DFT results

AlGaO3 (space group R3, No. 146); SevenNet-0+D3(BJ) (machine-learned potential); E_f: -2.5 eV/atom
Hf3GeO8 (space group Pm-3m, No. 221); DFT-PBE (remark: doubtful: it includes the strain energy of another functional's geometry); E_f: -2.8 eV/atom
A-site-ordered spinel Cr4GaCuS8, -2% axial strain in the [111] direction; DFT-PBE; calculated E_gap: 0.0 eV
MoZrN2 (space group P4/mmm, No. 123); DFT-PBEsol; E_f: -1.1 eV/atom
TiScN2 (space group Pmmn, No. 59); DFT-PBE; volume per atom: 10 A^3/atom
ordered CdS0.25Se0.5Te0.25 (space group P3m1, No. 156), -1% (0001) biaxial strain; DFT-PBE (remark: doubtful: the gap is so narrow that the bands may be crossed or inverted); calculated smallest valence-to-conduction band gap at the same k-point: 0.051 eV
LaSbAl2O6 (space group R32); DFT-PBE; hole eff. mass (directional harmonic avg.): 1.149 m_e
CoNiAl2 (space group Cmmm), +1% biaxial strain in the (001) plane; DFT-PBE; volume per atom: 12 A^3/atom
V2NbHfS8 (space group P2/m, No. 10); DFT-PBE (remark: doubtful: the cells may be in different spin or electronic states, so their differences needn't come from the stated change); N(E) within ~0.4 eV of E_F: 0.618 states/eV per atom
Fe2LuC (space group P6222, No. 180); DFT-PBE; E_f: -0.1 eV/atom
ordered LuGa0.5Al0.5O3 (space group Cm, No. 8); HSE06@PBE; calculated smallest valence-to-conduction band gap at the same k-point: 5.209 eV
ferroelectric LiTaO3 (space group R3c); DFT-PBEsol; frequency of the lowest Γ-point optical mode (negative values denote imaginary frequencies): 140.6 cm⁻¹; mean electronic dielectric constant ε_∞: 5.188; long-wavelength index of refraction (isotropic average): 2.278; n_e − n_o: 0.033; vs measured: electronic permittivity = 4.73 (single crystal, at 500 nm, in the basal plane, square of index near 500 nm, not long-wavelength limit), refractive index = 2.18 (single crystal, at 633 nm, listed as n0), size of the birefringence = 0.006 (single crystal, at 589 nm)
indium(III) chloride (InCl3), two-dimensional crystal, in the InBr3 lattice; DFT-PBEsol; ionization potential: 8.2 eV
Au3Cu3Sn5Bi (space group P3m1); WC; N(E) within ~0.4 eV of E_F: 0.365 states/eV per atom
Bi2Te3 (space group R-3m); DFT (LDA); volume per atom: 33 A^3/atom; vs measured: volume = 33.87 Å³/atom (diffraction)
NbW7 (space group P-4m2, No. 115), uniaxial [100] strain of +1.6%, laterally clamped; PET-OMat-S (machine-learned potential); strain energy: 6.628 meV atom⁻¹; longitudinal stress in uniaxial tension (+) or compression (−): 7.591 GPa
Ni2AgSn (space group Fm-3m); MACE-MPA-0 (machine-learned potential) (remark: without LO-TO splitting); highest optical phonon frequency at Γ: 166 cm⁻¹
SnGe4Si (space group Imm2), -2% biaxial strain in the (001) plane; SevenNet-l3i5 (machine-learned potential); strain energy: 6.060 meV atom⁻¹; average in-plane stress (σ_xx + σ_yy)/2 (tensile > 0): -1.994 GPa
GdCo2Pb9 (space group P6/mmm); PBE+U; largest local spin magnetic moment μ_spin: 7.160 μB
HfSi3C4 (space group P3m1); SevenNet-0 (machine-learned potential); volume per atom: 12 A^3/atom
Mn2Ni2SrO8 (space group R-3, No. 148); PBE+U; volume per atom: 12 A^3/atom
V3HfO8 (space group P-4m2, No. 115); DFT-PBEsol; E_f: -2.5 eV/atom
WSnO5 (space group Pm, No. 6), +1.5% (001) biaxial strain; HSE06@PBE; calculated E_gap: 2.1 eV
InGa3Al2N6 (space group P-4m2), -1.5% biaxial strain in the (001) plane; MACE-MPA-0 (machine-learned potential); volume per atom: 12 A^3/atom